Calculated properties

In5PAs4 [#119], +1.2% biaxial strain parallel to (001); DFT-r2SCAN (remark: doubtful: the gap is so narrow that the bands may be crossed or inverted); calculated direct gap E_g,dir 0.122 eV
MgZn2O3 [#156], +1% biaxial strain parallel to (0001); DFT-HSE06; calculated electronic band gap 2.8 eV [experiment: MgZn2O3 (alloy, P63mc): band gap 3.99 eV (film, optical transmission)]